{"compound": "RhIrNi₂Al₄", "space_group": "Pmm2", "method": "AM05", "cell volume per atom [A^3/atom]": 13}
{"compound": "ordered Hf₀.₅Ti₀.₅Ru", "space_group": "Fm-3m", "method": "mBEEF", "cell volume per atom [A^3/atom]": 15}
{"compound": "Fr2MoCuI6", "space_group": "Fm-3m", "system": "at 0.5 GPa", "method": "r²SCAN+rVV10", "remark": "not the ground state", "cell volume per atom [A^3/atom]": 37}
{"compound": "Cs₂RbNa₃As₂", "space_group": "R-3m", "method": "DFT-r2SCAN", "cell volume per atom [A^3/atom]": 40}
{"compound": "L12 Pt₃Sn", "space_group": "Pm-3m", "method": "SCAN", "cell volume per atom [A^3/atom]": 16, "observed": "volume 16.00 Å³/atom (diffraction)"}
{"compound": "CuAl2-type CuIn₂", "space_group": "I4/mcm", "method": "optB86b-vdW", "cell volume per atom [A^3/atom]": 20}
{"compound": "ordered Ge₀.₁₂₅Si₀.₈₇₅", "space_group": "Cm", "method": "LC-ωPBE", "cell volume per atom [A^3/atom]": 20}
{"compound": "TaMn₃Ge₂C₂", "space_group": "P3m1", "method": "DFT-PBEsol", "cell volume per atom [A^3/atom]": 12}
{"compound": "Ge₂BiSbTe₅", "space_group": "Cm", "method": "DFT-PBEsol", "cell volume per atom [A^3/atom]": 31}
{"compound": "In₂GaAlAs₄", "space_group": "P3m1", "method": "DFT (LDA)", "cell volume per atom [A^3/atom]": 25}
{"compound": "pyrite-type SnO₂", "system": "uniaxial strain ε = +1% along [111]", "method": "PBEsol+D3", "cell volume per atom [A^3/atom]": 11, "observed": "unstrained SnO2 (P42/mnm): volume 11.97 Å³/atom (diffraction)"}
{"compound": "HfZrMoGa", "space_group": "P4mm", "method": "HISS", "cell volume per atom [A^3/atom]": 19}
{"compound": "TiPdAl", "space_group": "P6₃/mmc", "system": "(0001)-plane biaxial strain: +1%", "method": "DFT-r2SCAN", "cell volume per atom [A^3/atom]": 15}
{"compound": "Al₃Au₄Zn", "space_group": "P4/mmm", "method": "DFT-r2SCAN", "cell volume per atom [A^3/atom]": 16}
{"compound": "Cd2HgSTe2", "space_group": "Imm2", "method": "DFT-PBEsol", "cell volume per atom [A^3/atom]": 31}
{"compound": "wurtzite CdTe", "space_group": "P6₃mc", "system": "at p = 8 GPa", "method": "HSEsol", "cell volume per atom [A^3/atom]": 30, "observed": "CdTe (F-43m) at ambient pressure: volume 34.01 Å³/atom (diffraction)"}
{"compound": "Cu3Au-type TaIr₃", "method": "PET-MAD-S 1.6 (machine-learned potential)", "cell volume per atom [A^3/atom]": 15, "observed": "volume 14.67 Å³/atom (diffraction)"}
{"compound": "SnS₂", "space_group": "Pbcn", "method": "PET-OMAD-S (machine-learned potential)", "cell volume per atom [A^3/atom]": 22}
{"compound": "LaPtIn₃", "space_group": "I4mm", "system": "(001)-plane biaxial strain: -2%", "method": "PET-OMAD-S (machine-learned potential)", "cell volume per atom [A^3/atom]": 24}
{"compound": "ordered YTe₀.₅Se₀.₅", "space_group": "R3m", "system": "uniaxial strain ε = -1.5% along [11-20]", "method": "DFT-PBEsol", "cell volume per atom [A^3/atom]": 25}
{"compound": "KTlSSe", "space_group": "I212121", "method": "DFT-r2SCAN", "cell volume per atom [A^3/atom]": 32}
{"compound": "ScHfRuPt", "space_group": "F-43m", "method": "MACE-MPA-0 (machine-learned potential)", "cell volume per atom [A^3/atom]": 17}
{"compound": "ordered Hf₀.₅Ti₀.₅S₂", "space_group": "Pmn2₁", "method": "DFT-r2SCAN", "cell volume per atom [A^3/atom]": 22}
{"compound": "Mg₄NbS₄O", "space_group": "Cm", "method": "DFT-r2SCAN", "cell volume per atom [A^3/atom]": 16}
{"compound": "SrPd2In", "space_group": "P63/mmc", "system": "-0.5% uniaxial strain along [11-20]", "method": "DFT-r2SCAN", "cell volume per atom [A^3/atom]": 24}
{"compound": "SnTi₂Se₆", "space_group": "R-3", "method": "rVV10", "cell volume per atom [A^3/atom]": 24}
{"compound": "Ba₃SSe₂", "space_group": "Immm", "method": "PET-OMat-S (machine-learned potential)", "cell volume per atom [A^3/atom]": 36}
{"compound": "AgTlTe", "space_group": "Pnma", "system": "(001)-plane biaxial strain: +0.8%", "method": "DFT-PBEsol", "cell volume per atom [A^3/atom]": 27, "observed": "unstrained AgTlTe (Pnma): volume 27.63 Å³/atom (diffraction)"}
{"compound": "Ba₂LaTaO₆", "space_group": "I4/m", "method": "DFT-PBEsol", "cell volume per atom [A^3/atom]": 16}
{"compound": "BaMgAu₂Zn", "space_group": "F222", "method": "vdW-DF", "cell volume per atom [A^3/atom]": 26}
{"compound": "PtS₂Cl₂", "space_group": "C2/m", "system": "uniaxial strain ε = +1.6% along [010]", "method": "r²SCAN+D3(BJ)", "cell volume per atom [A^3/atom]": 21}
{"compound": "Ag2ZrP2", "space_group": "P-3m1", "method": "WC", "cell volume per atom [A^3/atom]": 18}